Calculations on In_{Ga}× (site 2 of 3) in In3Ga3AlSb7 in Cm (42-atom host supercell, chemical potentials taken from the elemental phases) with r²SCAN yield an E_form of -0.08 eV.

With vdW-DF-cx, we obtain for the (0001) surface of Mn2Ga2Si in P-3m1 (10.0 Å film) (remark: doubtful: it includes the strain energy of another functional's geometry) an E_surf of 1.88 J/m².

With GGA-PBEsol, we obtain for In_{Sn} (site 2 of 4) in SnGe2 in Pmm2 (1 in every 8 substituted) a substitution energy of 0.15 eV.

Calculations on a neutral Au-on-In antisite in PdAuAgIn in P42/mmc (32-atom cell, from the pure elements) with HSE (remark: doubtful: it includes the strain energy of another functional's geometry) yield an E_form of 0.57 eV.

With optB86b-vdW, we obtain for Cl_{Te} (next to 3 As and 3 Sn) in Sn2As2Te5 in P-3m1 (1 in every 20 substituted) a theoretical energy gap between occupied and unoccupied states of 0.000 eV.

With AM05, we obtain for a (10-11) slab of KNbO3 in R-3 (9.1-Å-thick slab) a theoretical minimum vertical band gap of 3.963 eV.

Calculations on Ti3GaC in C2/m with HSE yield a N(E) within ~0.2 eV of E_F of 0.477 states/eV per atom.

With WC, we obtain for Cl_{Te} in Cd3ZnSe3Te in R3m (1 in every 4 substituted) (remark: doubtful: it includes the strain energy of another functional's geometry) a substitution energy of 0.00 eV.

Calculations on Ru4NiAl2Ge3 in Cm with PET-OMat-S (machine-learned potential) yield a mean atomic volume of 13.5 Å³ per atom.

Calculations on a thin film exposing the (11-20) face of Ru2Co2NiAl5 (thickness t ≈ 8 Å (ordered-cell indices), Ga substitution at the outermost Al sites) with r²SCAN yield an electron work function of 4.81 eV.

Calculations on inverse Heusler Fe2CoGe with r²SCAN yield a cell parameter a of 5.688 Å. Experiment gives it a = 5.76 Å (polycrystal, 295 K, X-ray diffraction).

With HSE, we obtain for the (101) surface of Nb5WMo4 in P4/mmm (6.3 Å film) (remark: doubtful: it includes the strain energy of another functional's geometry) an E_surf of 3.30 J/m².

Calculations on Bi_{As} in CdAs2 in I4_122 (x_Bi = 25%) with mTASK yield a theoretical maximum bandgap in the neighbourhood of the Fermi energy of 0.636 eV and a theoretical energy gap between occupied and unoccupied states of 0.636 eV. Experiment gives undoped CdAs2 (I4122) a band gap of 1.0 eV (298 K).

With OFR2, we obtain for Sn_{Ga} in V3GaC2 in P6_3/mmc (1 in every 8 substituted) a N(E) within ~0.4 eV of E_F of 0.582 states/eV per atom.

Calculations on YNiAl3 in Pnma with MACE-MPA-0 (machine-learned potential) yield a mean atomic volume of 17.6 Å³ per atom.

Calculations on the (010) surface of NiSbAs in Pmn21 (9.8 Å film) with r²SCAN (remark: doubtful) yield an electron work function of 4.56 eV.